La3CoSn intermetallic (Pm-3m) | PBEsol | mean atomic volume: 28.3 Å3/atom
HfAuAl intermetallic (F-43m) | rSCAN | mean atomic volume: 20.2 Å3/atom
YRhNiIn intermetallic (Imm2) | HSE06 (remark: doubtful: it relaxed to a cell whose proportions differ from the given one's by over 8%) | mean atomic volume: 17.5 Å3/atom
strontium lutetium gold sulfide (SrLuAuS3) (Cmcm) | r2SCAN | mean atomic volume: 22.3 Å3/atom
Li2SiS3 (Cmc21) | r2SCAN+D3(BJ)-ATM | mean atomic volume: 19.2 Å3/atom
CsRbLiRhBr6 (P3m1), -1.5% (11-20) biaxial strain | PET-OMAD-S (machine-learned potential) | mean atomic volume: 29.3 Å3/atom
chalcopyrite magnesium silicon arsenide | PBEsol | mean atomic volume: 23.4 Å3/atom
barium bismuth aluminum oxide (BaBi2Al2O7) (R32), +1.5% (0001) biaxial strain | MACE-MPA-0 (machine-learned potential) | mean atomic volume: 19.1 Å3/atom
Sr2As2O2Te2Se (C2/m) | PBEsol | mean atomic volume: 23.2 Å3/atom
Hg3MgZn3Se7 (P1) | PBEsol | mean atomic volume: 25.4 Å3/atom
copper mercury aluminum sulfide (CuHg2AlS4) (I-4) | HSE06 | mean atomic volume: 22.0 Å3/atom
barium manganese bismuth oxide (BaMn2Bi2O) (P4/mmm) | PBEsol | mean atomic volume: 22.7 Å3/atom
Hf3Ru2Pt intermetallic (P4/mmm) | PBEsol | mean atomic volume: 17.0 Å3/atom
bcc indium metal | LDA | mean atomic volume: 25.3 Å3/atom [experimental value: In (I4/mmm): volume 25.49 Å³/atom (diffraction)]
magnesium mercury zinc sulfide (Mg2HgZn5S8) (P3m1) | SG4 | mean atomic volume: 20.7 Å3/atom
Au3PSSe3 (Cm) | PET-OMat-S (machine-learned potential) | mean atomic volume: 25.1 Å3/atom
hafnium titanate (I41md) | rev-vdW-DF2 | mean atomic volume: 11.5 Å3/atom
CsRbTl2Hg2S4 (P2), -0.5% (001) biaxial strain | PBEsol | mean atomic volume: 33.3 Å3/atom
MgGa2 intermetallic (R32) | PBEsol | mean atomic volume: 18.4 Å3/atom [experimental value: MgGa2 (P63/mmc): volume 19.01 Å³/atom (diffraction)]
Cd2ZnS2Te (Imm2) | PBEsol | mean atomic volume: 25.6 Å3/atom
yttrium aluminum selenide (Y2Al2Se) (R-3m) | r2SCAN+SOC | mean atomic volume: 23.2 Å3/atom
ZrNbAlC (P63mc) | r2SCAN | mean atomic volume: 15.8 Å3/atom
copper indium aluminum selenide (CuIn4AlSe8) (P-42m) | HISS+SOC | mean atomic volume: 27.2 Å3/atom
K4OBrI (I4mm) | MACE-MPA-0 (machine-learned potential) | mean atomic volume: 34.1 Å3/atom